First-principles data

[DFT-HSE06] tetragonal NpAsTe (P4/nmm), +3% [001] uniaxial strain, lateral dimensions fixed: net magnetic moment = 1.17 μB per atom
[DFT-PBEsol] tetragonal NiPO₄ (I4₁md): net magnetic moment = 0.17 μB per atom
[LDA+SOC] Ta2Mn3Al (P4/mmm): net magnetic moment = 0.24 μB per atom
[rSCAN] cubic Mn₂CoIn (F4̄3m) (remark: doubtful): net magnetic moment = 0.47 μB per atom [observed: saturation moment per atom 0.475 μB (polycrystal, 5 K, SQUID)]